Formula, Symmetry, Case, measured, Functional, Result
rhombohedral Sb, -, "(0001) in-plane biaxial strain of +2.25%, no out-of-plane cell relaxation", -, DFT (PBEsol), E_strained − E_unstrained 11.43 meV/atom; mean biaxial stress (tension positive) 2.651 GPa
PbC2O4, P-1, "+1% biaxial strain in the (001) plane, other dimensions held", -, rev-vdW-DF2, E_strained − E_unstrained 0.279 meV/atom; mean biaxial stress (tension positive) 0.791 GPa
In2AlAsSb2, P3m1, at a pressure of 2 GPa, -, HSE06 hybrid DFT, computed minimum direct energy gap 0.166 eV
CuCo7V4O16, Pmm2, -, -, PBE+U, magnetic moment per atom 0.07 μB per atom
Fe2Co2PdNi3, Pmm2, +4.5% shear strain between [100] and [010], -, DFT-LDA, magnetic moment per atom 1.38 μB per atom
ZnGeN2, P-6m2, at a pressure of 12 GPa, -, PBE+D3(BJ), lattice parameter along the a axis 3.191 Å; lattice parameter c 5.193 Å; D_calc 6.020 g/cm^3; average nearest-neighbor distance 1.842 Å; distance from zinc to the closest atom in its first coordination shell 1.842 Å; longest Zn bond length in the first coordination shell 1.842 Å
Ni, Im-3m, -, Ni (Fm-3m): volume = 10.94 Å³/atom (diffraction), r2SCAN meta-GGA, volume per atom 10.6 Å^3/atom
SnC3O8, C2, -, -, DFT (PBEsol), E_f -1.11 eV atom⁻¹